Task: estimate the HSE06@PBE result for MoSe2 (Cm).
Answer: theoretical bandgap energy 1.18 eV
In the lab, MoSe2 (2H, P63/mmc) shows a band gap of 1.16 eV (single crystal, 300 K, FTIR transmission).

Q: What does GGA-PBEsol give for AlBP2 (#115)?
A: The theoretical bandgap energy is 0.50 eV.